Ta2NbN3 (space group P-62m), +2% uniaxial strain along [0001] / GGA-PBEsol / atomic volume: 11.4 Å^3/atom
tetragonal Mn6RuPdN2 (space group P4/mmm, tetragonal) / GGA-PBEsol (remark: doubtful) / magnetic moment per atom: 1.18 Bohr magnetons per atom
tetragonal Sr2TiPbO6 (space group I4/m, tetragonal) / vdW-DF2 / effective mass of electrons: 0.38 m0
orthorhombic ordered Na0.5Li0.5TaO3 (space group Cmmm, orthorhombic) / SevenNet-0 (machine-learned potential) / E_form: -2.67 eV per atom
monoclinic YGaAl2O6 (space group Pm, monoclinic) / SevenNet-0 (machine-learned potential) / E_form: -2.74 eV per atom
triclinic MgSnS3 (space group P1, triclinic) / MACE-MPA-0 (machine-learned potential) / incompressibility: 49 GPa
hexagonal ReSTe (space group P63mc, hexagonal) / vdW-DF / atomic volume: 23.3 Å^3/atom; vs expt.: ReSTe (F-43m): volume = 21.11 Å³/atom (296 K, diffraction)
orthorhombic FeZn3C4 (space group Immm, orthorhombic), pressure: 8 GPa / GGA-PBEsol / atomic volume: 9.4 Å^3/atom